Simulation summary

Calculations on a substitutional Au impurity at the Pd site (AuPd) in La5PdCu2 in Fmmm, No. 69 (1/4 substitution) with DFT (PBEsol) yield a unit-cell parameter a of 10.31 Å, a b lattice parameter of 10.33 Å, a cell parameter along the c axis of 15.70 Å, an average nearest-neighbor distance at the 8-coordinate dopant site of 3.188 Å and a per-atom volume change ΔV/V0 of 0.607 %.
With DFT (PBEsol), we obtain for the HfPo(001) surface in Fm-3m, No. 225 (5.9 Å slab) a WF of 3.52 eV.
With SevenNet-0 (machine-learned potential), we obtain for the BaY2O2(101) surface in I4/mmm, No. 139 (7.7 Å slab) an E_surf of 0.39 J/m2.
With DFT (PBEsol), we obtain for the V5Pd(100) surface in C2/m, No. 12 (13.3 Å slab) an electronic density of states near the Fermi level (within about 0.2 eV) of 1.058 states/eV per atom.
Calculations on Sr2TiRuO6 in Fm-3m, No. 225 with SevenNet-0 (machine-learned potential) yield a B0 of 156 GPa.
With DFT (PBEsol), we obtain for the SrYAgSSe2(110) surface in Cmcm, No. 63 (11.8 Å slab) an electron affinity (EA) of 3.47 eV.
With hybrid DFT (HSE06), we obtain for the BaIrIn2(001) surface in Cmcm, No. 63 (12.1 Å slab) a calculated bandgap of 0.00 eV.
With DFT (PBEsol), we obtain for a substitutional Te impurity at the I site (TeI) in a sheet of InPbClI2 (dopant: Te, 25%) (remark: doubtful) a net spin magnetic moment per cell of 0.334 μ_B and a maximum local spin moment of 0.079 μ_B.
Calculations on a neutral La vacancy (VLa) (next to 5 Cl and 1 In) in La4InCl5 in C2/m, No. 12 (pure-element reservoirs, 30-atom supercell) with TM (remark: doubtful: it includes the strain energy of another functional's geometry) yield a defect formation enthalpy ΔHf of 1.24 eV.
With BEEF-vdW, we obtain for the (10-10) surface of Ru5Ni in R32 (6.6 Å film) an electronic density of states near the Fermi level (within about 0.2 eV) of 1.434 states/eV per atom.
With DFT-LDA, we obtain for Sr2Rh5Sb4 in Fmmm, No. 69 an electronic density of states near the Fermi level (within about 0.4 eV) of 0.577 states/eV per atom.
With DFT (r2SCAN), we obtain for a substitutional Cs impurity at the Ba site (CsBa) (site 2 of 3) in Ba5La3S8 in R-3m, No. 166 (1/10 substitution) an electronic density of states near the Fermi level (within about 0.4 eV) of 0.314 states/eV per atom.
Calculations on a substitutional P impurity at the Se site (PSe) (next to 3 Cu and 1 Hf) in Cu2HfSe2Te in P-1, No. 2 (1/8 substitution) with DFT (PBEsol) yield a substitution energy of 1.32 eV.
Calculations on neutral interstitial Cd (Cd_i) in K4CdCl6 (tetrapotassium cadmium hexachloride) in R-3c, No. 167 (44-atom supercell) with Hartree-Fock (remark: doubtful) yield a calculated largest spacing between adjacent energy levels near the Fermi level of 8.103 eV.
Calculations on InGaTeS in Pm with r2SCAN+D3(BJ) yield an average electron effective mass of 0.17 m₀.
With r2SCAN0, we obtain for In3PAs2 in Pm, No. 6 a calculated largest spacing between adjacent energy levels near the Fermi level of 1.651 eV and a calculated E_LUMO − E_HOMO of 1.651 eV. In experiments on In3PAs2 (alloy, F-43m), the band gap is 0.7 eV (0 K, transmission edge and photoluminescence).
With MACE-MPA-0 (machine-learned potential), we obtain for the Ba5Zn4Ga(101) surface in P4/mmm, No. 123 (11.7 Å slab) an E_surf of 0.48 J/m2.
Calculations on the theta-tantalum(III) nitride(11-20) surface (5.9 Å slab) with optB88-vdW yield an electronic density of states near the Fermi level (within about 0.2 eV) of 0.577 states/eV per atom.
With DFT (r2SCAN), we obtain for Mg2Cd4TeSe5 in P1 a reciprocal of the direction-averaged inverse hole effective mass of 0.389 m₀ and an energy relative to the composition-weighted average of MgCd2Te3 and MgCd2Se3 in their Cc forms of 12.03 meV per atom.
Calculations on a neutral H interstitial defect (H_i) in Ba2TiSnO6 in Fm-3m, No. 225 (40-atom supercell) with HLE16 yield a net spin magnetic moment per cell of 0.960 μ_B and a maximum local spin moment of 0.774 μ_B.
With DFT (PBEsol), we obtain for a neutral Li vacancy (VLi) in LiSnS2 in R-3m, No. 166 (28-atom supercell) an electronic density of states near the Fermi level (within about 0.4 eV) of 0.339 states/eV per atom.
With DFT (r2SCAN), we obtain for neutral interstitial Ag (Ag_i) in CsAg3F6 in P1, No. 1 (30-atom supercell) (remark: doubtful: the moment doesn't fit the electron count, so bands are partly filled on this k-mesh) a net spin magnetic moment per cell of 2.691 μ_B and a maximum local spin moment of 0.512 μ_B.
Calculations on a substitutional Nb impurity at the Te site (NbTe) in TeO3 (tellurium(VI) oxide) in P6_322, No. 182 (1/12 substitution) with DFT (r2SCAN) yield a net spin magnetic moment per cell of 1 μ_B and a maximum local spin moment of 0.097 μ_B.
With PBEsol0, we obtain for a substitutional W impurity at the Mg site (WMg) in orthorhombic magnesium germanium nitride in Pna2_1, No. 33 (1/8 substitution) a calculated largest spacing between adjacent energy levels near the Fermi level of 2.682 eV, a calculated E_LUMO − E_HOMO of 1.209 eV and a net spin magnetic moment per cell of 2 μ_B. In the lab, MgGeN2 (Pna21) shows a band gap of 4.28 eV (film, optical transmittance).